1. CrGe2S3 (Immm): DFT (PBEsol) volume 18 Å^3/atom
2. rock-salt HfN (Fm-3m, No. 225): optB88-vdW volume 12 Å^3/atom [measured: volume 11.53 Å³/atom (diffraction)]
3. TiNbRu2 (P4/mmm): MACE-MPA-0 (machine-learned potential) volume 15 Å^3/atom
4. HfNiSi2 (Pmn2_1, No. 31): DFT (PBEsol) volume 14 Å^3/atom
5. CaZn3O4 (Amm2, No. 38): DFT (r2SCAN) volume 14 Å^3/atom
6. WMoGeSi3 (Amm2, No. 38): DFT (r2SCAN) volume 14 Å^3/atom
7. HfTiN (Cmmm, No. 65): DFT (PBEsol) volume 14 Å^3/atom
8. CoB (Pnma, No. 62): DFT (PBEsol) volume 8 Å^3/atom [measured: volume 7.86 Å³/atom (diffraction)]